First-principles data

Crystal	Symmetry	Case	Method	Remark	V/N [Å³ per atom]	experiment
Ag3Cu3Sn2	Pm	+2.4% biaxial strain in the (001) plane	PET-MAD-S 1.6 (machine-learned potential)	-	16.7	-
CdMn5S6	#12	-	MACE-MPA-0 (machine-learned potential)	not the ground state	18.2	-
In2Ga2N3As	#156	under 1 GPa pressure	r2SCAN+D3(BJ)	-	15.9	-
Sr2ZrSnO6	P4/mmm	-	MACE-MPA-0 (machine-learned potential)	-	14.3	-
FeAg12Cd3	#25	-	PBE	-	18.1	-
CdHgS2	R3m	-	Stillinger-Weber (force field)	-	25.0	-
MgCdCo2O4	Pm	-	PBEsol	-	12.5	-
Fe2Ni3	#164	under biaxial strain of -3% in the (0001) plane	PBE	doubtful: the run may have ended in a false, metastable or unconverged electronic or spin state	10.6	-
pyrite-type SnO2	-	under biaxial strain of -2% in the (111) plane	PBE	-	11.3	unstrained SnO2 (P42/mnm): volume 11.91 Å³/atom (diffraction)
Fe5Co3Pt2	#123	under biaxial strain of -1% in the (001) plane	MACE-MPA-0 (machine-learned potential)	-	12.6	-
SrCo2ZrO6	#123	-	SevenNet-0 (machine-learned potential)	-	10.7	-
In4O4SeTe	C2/m	-	PBE	-	19.7	-
half-Heusler ZrCoBi	-	under uniaxial strain of +1.5% in the [110] direction	PBEsol	-	19.4	-
Na4RuPtSb4	#12	under uniaxial strain of +0.75% in the [010] direction	PBE	-	25.9	-
NiMn2Zn	#123	-	PBEsol	-	12.3	-
gamma-GaSe	#160	under biaxial strain of -1% in the (0001) plane	PBE+D3(BJ)	-	24.2	unstrained GaSe (P63/mmc): volume 24.24 Å³/atom (diffraction)